DFT results

Ti₃V₃GeSi₂ [P6̄2m] | MACE-MPA-0 (machine-learned potential) | c44 107.3 GPa | Hill-averaged Poisson ratio 0.268 | polycrystalline longitudinal sound velocity 6.829 km/s | vt (polycrystal) 3.845 km/s | θD^el 520.8 K
Cd3SnS2Te2 [P4/mmm] | GGA-PBEsol | V/N 24.6 Å3/atom
Au [Fm3̄m] | AM05 | V/N 17.2 Å3/atom; vs expt.: volume 16.96 Å³/atom (diffraction)
CsTiCl₃ [P6₃/mmc], ε_biax = -1.5% in the (0001) plane | GGA-PBE | electronic DOS in a window of about ±0.2 eV centered on the Fermi energy 0.548 states/eV per atom | spin polarization near the Fermi level 87.77 % | strain-induced change in total energy 1.710 meV per atom | direction-averaged in-plane stress σip (positive for tension) -0.456 GPa
ZrTiS4 [P-3m1], +2.4% biaxial strain in the (0001) plane, other dimensions held | PBE+D3(BJ) | frequency of the lowest Γ-point optical mode (negative values denote imaginary frequencies) 24.18 cm⁻¹
ordered W₀.₅Mo₀.₅Si₂ [P2], +1.5% uniaxial deformation along [100] | GGA-PBEsol | strain-induced change in total energy 3.510 meV per atom | uniaxial stress (+ tensile, − compressive) 5.656 GPa
calcite LuBO3 [R-3c], +2% biaxial strain in the (0001) plane | r²SCAN | effective mass of electrons 0.44 m0
ordered Zn₀.₅Mg₀.₅ [P4/mmm] | GGA-PBEsol (remark: doubtful) | average band velocity magnitude at EF 11.84 10⁵ m/s
SbNbO₄ [P1̄] | r²SCAN | static k value 29.5
wurtzite GaN [P63mc], -2% biaxial strain in the (0001) plane | GGA-PBE | frequency of the lowest Γ-point optical mode (negative values denote imaginary frequencies) 134.1 cm⁻¹ | mean electronic dielectric constant ε∞ 5.876 | zero-frequency electronic refractive index (directional average) 2.424; vs expt.: unstrained GaN (hexagonal, P63mc): electronic permittivity 5.35 (298 K); unstrained GaN (wurtzite, P63mc): refractive index 2.3 (infrared)
L21 TiFe₂Sn, ε_biax = +1% in the (001) plane | CHGNet 0.3.0 (machine-learned potential) | V/N 13.9 Å3/atom; vs expt.: unstrained TiFe2Sn (Fm-3m): volume 13.96 Å³/atom (diffraction)
SnPbCl4 [P2/m] | rev-vdW-DF2 | mh* (harmonic average over directions) 1.181 m0